DFT results

Ac2CuNiO5 in Cmmm
functional: DFT-r2SCAN
net magnetic moment μ: 0.00 Bohr magnetons per atom

NaRuO3 in R-3, rhombohedral
functional: DFT-r2SCAN
calculated minimum direct energy gap: 1.04 eV

YRhPtSnSi in P4/nmm, tetragonal
functional: DFT-r2SCAN
cell volume per atom: 18.7 Å^3/atom

NbS in Pnma, no spin
functional: DFT-r2SCAN
cell volume per atom: 16.0 Å^3/atom
experiment: NbS (P-6m2): volume = 15.55 Å³/atom (diffraction)